DFT results

1. SnSi3 (P-4m2): GGA-PBEsol lattice constant a 4.026 Å, lattice constant c 5.737 Å
2. alpha-B (R-3m), neutral He interstitial, 48-atom cell: HSE06@PBE calculated widest gap near the Fermi level 2.022 eV, calculated gap between filled and empty levels 2.022 eV [lab value: undoped B (phase not stated): band gap = 1.55 eV (298 K)]
3. tetragonal TiPd₂Zn (P4/mmm, #123): LAK density of states within about 0.4 eV of the Fermi level 0.723 states/eV per atom
4. trigonal PbSi₅Ge₆ (P3m1, #156), substitutional bismuth impurity at the silicon site (site 3 of 5), 20% Bi substitution: r²SCAN density of states within about 0.4 eV of the Fermi level 0.173 states/eV per atom
5. Ba6HfTiO10 (I-42m): GGA-PBE energy of formation -2.9 eV per atom
6. monoclinic Sc₂TiSiO₇ (Cm, #8): GGA-PBE lattice constant a 6.459 Å, lattice constant b 8.757 Å, lattice constant c 4.999 Å, density 3.337 g/cm³, mean distance to the nearest neighbour 1.788 Å, β of the conventional cell 102.1 °
7. triclinic Ca₂Mg₄AsN₃ (P1, #1): HSE calculated widest gap near the Fermi level 0.906 eV, calculated gap between filled and empty levels 0.906 eV
8. Sr2SnTiO6 (P4mm): HSE calculated band gap 4.3 eV
9. tetragonal CeRuPO (P4/nmm, #129): GGA-PBEsol net moment 0.1 μB per atom [lab value: net moment = 0.107 μB/atom (the saturation moment along c, smaller than in the basal plane, at 2 K, by magnetisation measurements, on a single crystal)]
10. monoclinic InAl₂PAs₂ (Cm, #8): HSE06@PBE calculated smallest direct gap 1.992 eV
11. trigonal ScAlN₂ (P3m1, #156), neutral interstitial aluminum, 36-atom cell, chemical potentials of the pure elements: PET-OMAD-S (machine-learned potential) defect formation energy 4.0 eV
12. nitratine (NaNO3) (R-3c), Hg substituting for Na, 1 in 8: SCAN calculated widest gap near the Fermi level 1.553 eV, calculated gap between filled and empty levels 0.521 eV
13. NbWS2Te2 (P3m1), neutral Te vacancy (next to 3 Nb), 24-atom cell: PBE+D3(BJ) (remark: doubtful) density of states within about 0.4 eV of the Fermi level 0.284 states/eV per atom
14. Sc₂SeTe₂, substitutional germanium impurity at the scandium site (3-fold site) in a sheet, 25% Ge substitution: GGA-PBEsol height between the outermost atoms 6.894 Å, mean distance from the doped site to its 3 nearest neighbours 2.560 Å, change in area per atom -3.575 %
15. tetragonal SnCd₂Te₃ (I4/mmm, #139), (100)-oriented surface, 6.6 Å thick: DFT-LDA work function 4.8 eV
16. monoclinic VW₂Si₄Ge₂ (Cm, #8): MACE-MPA-0 (machine-learned potential) volume 14 Å³ per atom
17. tetragonal Ni₂B (dinickel boride) (I4/mcm, #140), (100)-oriented surface, 5.0 Å thick: DFT-LDA density of states within about 0.2 eV of the Fermi level 0.630 states/eV per atom
18. rhombohedral RbLuOS (R3m, #160), neutral interstitial rubidium, 28-atom supercell: GGA-PBE largest shift of a host atom 0.703 Å
19. monoclinic InTaS₂Se₂ (P2₁/c, #14), substitutional arsenic impurity at the sulfur site, 12.5% As substitution: GGA-PBEsol lattice constant a 6.290 Å, lattice constant b 6.398 Å, lattice constant c 6.409 Å, mean distance from the doped site to its 3 nearest neighbours 2.581 Å, change in volume per atom 1.312 %
20. rhombohedral TiIrO₃ (R3c, #161): MACE-MPA-0 (machine-learned potential) bulk modulus 265 GPa
21. rutile (titania), (100)-oriented surface, 4.6 Å thick: HSEsol calculated smallest direct gap 4.911 eV [lab value: bulk TiO2 (rutile, P42/mnm): smallest direct gap = 3.2 eV]
22. monoclinic KSb₂ (C2/m, #12), (010)-oriented surface, 6.3 Å thick: r²SCAN surface energy 0.3 J/m²
23. trigonal MgBe₃O₄ (P3m1, #156), (112̄0)-oriented surface, 4.3 Å thick: GGA-PBE electron affinity 2.2 eV
24. monoclinic MgZnCd₄O₆ (Cm, #8): HSE03 (remark: doubtful: it includes the strain energy of another functional's geometry) energy of mixing from Mg5ZnO6 and ZnCd5O6 in the P31m structure -5.521 meV/atom
25. ZnSiO3 (C2/m): GGA-PBEsol mean distance from Zn to its 6 nearest neighbours 2.171 Å
26. trigonal Lu₂O₃ (lutetium(III) oxide) (P3̄m1, #164), (0001)-oriented surface, 11.3 Å thick: HSE06@PBE calculated band gap 5.8 eV [lab value: bulk Lu2O3 (Ia-3): band gap = 5.5 eV (optical edge)]
27. GeSi5N8 (Pm), neutral Ge-on-Si antisite (site 2 of 5), 28-atom cell, from the pure elements: DFT-LDA (remark: doubtful: it includes the strain energy of another functional's geometry) defect formation energy 2.8 eV
28. MgZnSe2 (P63mc): vdW-DF-cx calculated smallest direct gap 1.868 eV
29. orthorhombic W₃Mo₂ (Fmmm, #69): PET-MAD-S 1.6 (machine-learned potential) volume 16 Å³ per atom
30. orthorhombic In₂GaP₂As (Imm2, #44), (010)-oriented surface, 18.3 Å thick: DFT-LDA electron affinity 4.4 eV
31. rhombohedral ScInO₃ (R3̄, #148), (0001)-oriented surface, 14.5 Å thick: DFT-LDA ionization potential 6.5 eV
32. hexagonal TaNbN₂ (P6̄m2, #187), (112̄0)-oriented surface, 7.4 Å thick: GGA-PBEsol work function 3.8 eV